DFT results

SnPt5Mg (P4/mmm, No. 123) by HSE06 -> E_f -0.6 eV atom⁻¹
V2MgO4 (Cmcm, No. 63) by HSE06 (remark: not the ground state; doubtful) -> mean atomic volume 10 Å³ per atom [observed: V2MgO4 (Fd-3m): volume 10.66 Å³/atom (diffraction)]
Sr3Al3Ge2TaO14 (P321, No. 150), in the unit cell of Sr3Ga3Ge2TaO14 by SCAN (remark: doubtful) -> reciprocal of the direction-averaged inverse hole effective mass 2.963 mₑ
BiPbRb (P63mc, No. 186) by LDA (remark: without LO-TO splitting) -> highest phonon wavenumber at q = 0 (without LO–TO splitting) 126 cm^-1
Pt6IrMn (I4/mmm, No. 139) by PBEsol+DMFT -> calculated E_gap 0.0 eV
C4Si (R3m, No. 160), ε_[0001] = +1.2%, uniaxial by r²SCAN -> mean lateral strain ε_lat -0.115 %
Sn2IrMg (Cmcm, No. 63) by LDA -> DOS near EF (about ±0.2 eV) 0.297 states/eV per atom
Sn2Cu2Te3 (P21/c, No. 14) by PBEsol -> d_min(Cu–first shell) 2.619 Å, d_max from Cu to its first coordination shell 3.101 Å
SnTa4C2As (P-6m2, No. 187), +2.4% biaxial (0001) strain at constant perpendicular cell length by HSE12s -> calculated E_gap 0.0 eV
ZrSrSe3 (Pnma, No. 62) by PBEsol (remark: doubtful: the gap is so narrow that the bands may be inverted) -> reciprocal of the direction-averaged inverse hole effective mass 0.502 mₑ
IrBa2O4 (I4/mmm, No. 139), (001)-plane biaxial strain: -2% by r²SCAN -> mean atomic volume 15 Å³ per atom
Fe5Co2Ni (I4/mmm) by PBEsol+DMFT -> maximum dynamically screened moment of a d shell in the paramagnetic state 2.345 μ_B, largest unscreened (instantaneous) d-shell local moment 2.639 μ_B
B20 RuGe (P213) by r2SCAN+rVV10 -> calculated E_gap 0.2 eV [observed: band gap 0.15 eV (B20 cubic, ceramic, electrical resistivity)]
Al4Co5Ti (P4/mmm, No. 123), ε_[110] = +3%, uniaxial by PBEsol -> mean atomic volume 12 Å³ per atom
Zn2Hg2SeTe3 (P-4m2, No. 115) by AK13 -> reciprocal of the direction-averaged inverse hole effective mass 0.190 mₑ, optical transition energy (median) 3.853 eV
Pd9Cr2Zr (P4/mmm, No. 123) by PET-OMat-S (machine-learned potential) -> bulk modulus B0 142 GPa
AlCo3Nb2 (Cmmm, No. 65) by r²SCAN -> DOS near EF (about ±0.2 eV) 0.936 states/eV per atom
LaAuTe2 (Pnnm) by r²SCAN -> calculated lowest direct band-gap energy E_dir 1.814 eV
ordered Hf0.25Zr0.75O2 (P-4m2, No. 115) by HSE06 -> calculated lowest direct band-gap energy E_dir 5.820 eV
Co4PtFeMn4 (P4mm, No. 99) by HSE06 (remark: doubtful: the cell isn't fully relaxed) -> mean atomic volume 14 Å³ per atom
InHf2C MAX phase (P63/mmc, No. 194), ε_[1-100] = -1%, uniaxial by MACE-MPA-0 (machine-learned potential) -> mean atomic volume 18 Å³ per atom
Pb3SnZn2Rh8Fe2 (I4/mmm, No. 139), ε_[001] = -0.8%, uniaxial by PBEsol -> mean lateral strain ε_lat 0.346 %
TaS2 (P42/mnm) by HSE06+D3(BJ) -> mean atomic volume 19 Å³ per atom [observed: TaS2 (Fmm2): volume 35.06 Å³/atom (diffraction)]
Sc4ZrAg (P4/mmm) by mBEEF -> DOS near EF (about ±0.2 eV) 1.327 states/eV per atom
Zn4NbTi (F-43m, No. 216) by PBEsol+DMFT -> maximum dynamically screened moment of a d shell in the paramagnetic state 0.443 μ_B, largest unscreened (instantaneous) d-shell local moment 1.862 μ_B, mass enhancement factor 1.294
CaLa2HfO6 (P-6m2) by PBEsol -> absorption edge at α = 10 μm⁻¹ 4.588 eV, optical reflectance for 589 nm light 14.76 %, index of refraction n for 589 nm light 2.245, imaginary part of the refractive index at 589 nm 0.064, index of refraction n for 193 nm light 2.483, imaginary part of the refractive index at 193 nm 1.286
MoSe2 (P-6m2, No. 187), pressurized to 1 GPa by LDA -> reciprocal of the direction-averaged inverse hole effective mass 1.110 mₑ [observed: MoSe2 (P63/mmc): hole mass 0.6 m_e (monolayer, 80 K, micro-ARPES)]
PICl6 (P-421m, No. 113) by M08-SO -> calculated lowest direct band-gap energy E_dir 6.286 eV
ordered In0.5Al0.5Te (I4/mcm, No. 140), input structure in space group I4/mcm by PBEsol -> mean atomic volume 29 Å³ per atom
La4Mg3Ge (P4/mmm, No. 123), (110)-plane biaxial strain: +1.5% by MS-B86bl -> DOS near EF (about ±0.2 eV) 0.971 states/eV per atom
WTa2Ge2 (P4/mbm, No. 127), (001)-plane biaxial strain: -1.5% by LDA (VWN) -> DOS near EF (about ±0.2 eV) 0.541 states/eV per atom
C8H8Br4 (P21/c), at 0.5 GPa by DD-PBE0 -> calculated E_gap 5.6 eV